DFT-PBEsol gives ZrIr$_{2}$Zn (Fm$\bar{3}$m, no. 225) a Poisson's ratio from the Hill-averaged bulk and shear moduli of 0.335, a longitudinal wave speed c$_{L}$ in a polycrystal of 4.813 km s⁻¹, a speed of sound (shear waves, polycrystal) of 2.397 km s⁻¹ and a Debye temperature Θ$_{D}$ from the average sound velocity of 321.8 K.
DFT-r2SCAN predicts that TiNbMoAl (F$\bar{4}$3m, no. 216) has a Poisson's ratio from the Hill-averaged bulk and shear moduli of 0.352, a longitudinal wave speed c$_{L}$ in a polycrystal of 6.100 km s⁻¹, a speed of sound (shear waves, polycrystal) of 2.913 km s⁻¹ and a Debye temperature Θ$_{D}$ from the average sound velocity of 384.3 K.
DFT-PBEsol predicts that AlBNP (P3m1) (+0.5% uniaxial strain along [11-20]) has a Poisson's ratio from the Hill-averaged bulk and shear moduli of 0.223, a longitudinal wave speed c$_{L}$ in a polycrystal of 10.36 km s⁻¹, a speed of sound (shear waves, polycrystal) of 6.187 km s⁻¹ and a Debye temperature Θ$_{D}$ from the average sound velocity of 904.2 K.
DFT-PBEsol predicts that Cs2AgBiBr6 (Fm-3m) has a Poisson's ratio from the Hill-averaged bulk and shear moduli of 0.340, a longitudinal wave speed c$_{L}$ in a polycrystal of 2.806 km s⁻¹, a speed of sound (shear waves, polycrystal) of 1.380 km s⁻¹ and a Debye temperature Θ$_{D}$ from the average sound velocity of 141.0 K.
DFT-PBEsol predicts that diamond cubic Si (under an applied pressure of 2 GPa) has a Poisson's ratio from the Hill-averaged bulk and shear moduli of 0.247, a longitudinal wave speed c$_{L}$ in a polycrystal of 8.827 km s⁻¹, a speed of sound (shear waves, polycrystal) of 5.115 km s⁻¹ and a Debye temperature Θ$_{D}$ from the average sound velocity of 626.5 K. In the lab, Si (Fd-3m) at ambient pressure shows a Poisson's ratio of 0.22 (298 K), a longitudinal speed of sound of 8.43 km/s (approximate), a transverse speed of sound of 5420 m/s (average value) and a Debye temperature of 640 K.
DFT-PBE predicts that TlI (Fm-3m) has a Poisson's ratio from the Hill-averaged bulk and shear moduli of 0.309, a longitudinal wave speed c$_{L}$ in a polycrystal of 1.881 km s⁻¹, a speed of sound (shear waves, polycrystal) of 0.988 km s⁻¹ and a Debye temperature Θ$_{D}$ from the average sound velocity of 92.38 K. In experiments on TlI (Cmcm), the Debye temperature is 103 K (polycrystal, calorimetric, specific heat at 1.7-20 K).
DFT-PBEsol predicts that rock-salt BaO has a Poisson's ratio from the Hill-averaged bulk and shear moduli of 0.292, a longitudinal wave speed c$_{L}$ in a polycrystal of 4.562 km s⁻¹, a speed of sound (shear waves, polycrystal) of 2.472 km s⁻¹ and a Debye temperature Θ$_{D}$ from the average sound velocity of 299.2 K. As measured, it has a Poisson's ratio of 0.297 (rock salt, 298 K, adiabatic, Hill average of single-crystal constants, ultrasonic pulse), a longitudinal speed of sound of 4.528 km/s (rock salt, 296 K, adiabatic, Hill average of single-crystal constants, ultrasonic pulse), a transverse speed of sound of 2.43 km/s (rock salt, polycrystal) and a Debye temperature of 290.9 K (rock salt, 298 K, from elastic constants, Hill average of single-crystal elastic constants, ultrasonic pulse).
WC gives L12 Ag$_{3}$In a Poisson's ratio from the Hill-averaged bulk and shear moduli of 0.382, a longitudinal wave speed c$_{L}$ in a polycrystal of 3.649 km s⁻¹, a speed of sound (shear waves, polycrystal) of 1.595 km s⁻¹ and a Debye temperature Θ$_{D}$ from the average sound velocity of 203.9 K.
DFT-PBEsol gives rock-salt MgSe (Fm-3m) a Poisson's ratio from the Hill-averaged bulk and shear moduli of 0.222, a longitudinal wave speed c$_{L}$ in a polycrystal of 5.413 km s⁻¹, a speed of sound (shear waves, polycrystal) of 3.236 km s⁻¹ and a Debye temperature Θ$_{D}$ from the average sound velocity of 391.2 K.
DFT (LDA) gives rock-salt KBr (Fm$\bar{3}$m, no. 225) a Poisson's ratio from the Hill-averaged bulk and shear moduli of 0.295, a longitudinal wave speed c$_{L}$ in a polycrystal of 3.309 km s⁻¹, a speed of sound (shear waves, polycrystal) of 1.784 km s⁻¹ and a Debye temperature Θ$_{D}$ from the average sound velocity of 186.2 K. As measured, KBr (Fm-3m) has a Poisson's ratio of 0.28 (polycrystal, 298 K), a longitudinal speed of sound of 3.08 km/s (at 298 K), a transverse speed of sound of 1.696 km/s (rock salt, single crystal, 300 K, Hill average of single-crystal constants, ultrasonic pulse) and a Debye temperature of 179 K (calorimetric).
DFT-PBEsol predicts that PtBiSe (P2$_{1}$3, no. 198) has a Poisson's ratio from the Hill-averaged bulk and shear moduli of 0.350, a longitudinal wave speed c$_{L}$ in a polycrystal of 3.609 km s⁻¹, a speed of sound (shear waves, polycrystal) of 1.735 km s⁻¹ and a Debye temperature Θ$_{D}$ from the average sound velocity of 206.2 K.
DFT-PBE gives Na$_{2}$O (Fm$\bar{3}$m, no. 225) a Poisson's ratio from the Hill-averaged bulk and shear moduli of 0.229, a longitudinal wave speed c$_{L}$ in a polycrystal of 6.055 km s⁻¹, a speed of sound (shear waves, polycrystal) of 3.590 km s⁻¹ and a Debye temperature Θ$_{D}$ from the average sound velocity of 483.3 K.